Simulation summary

Crystal  Space group  Case  measured  Method  Volume per atom [Å³/atom]
AlGaN3Sc  I4mm  -  -  MS2  9.8
Ga2AlSbAs2  Imm2  -  -  PET-OMat-S (machine-learned potential)  25.8
HfZr3O8  C2/m  -  -  r²SCAN  12.8
BiGeSbTe4  I-4m2  -  -  GGA-PBEsol  31.6
B2 ClCs  -  -  volume = 34.84 Å³/atom (diffraction)  PBE+D3(BJ)  35.3
Co3SiSn3  Cm  under biaxial strain of -1% in the (001) plane  -  r²SCAN  16.5
Al4AuMn  I422  -0.75% [001] uniaxial strain  -  GGA-PBE  16.4
hexagonal WSi2  P6222  +1.6% biaxial strain in the (0001) plane  unstrained WSi2 (I4/mmm): volume = 13.48 Å³/atom (diffraction)  SevenNet-l3i5 (machine-learned potential)  13.9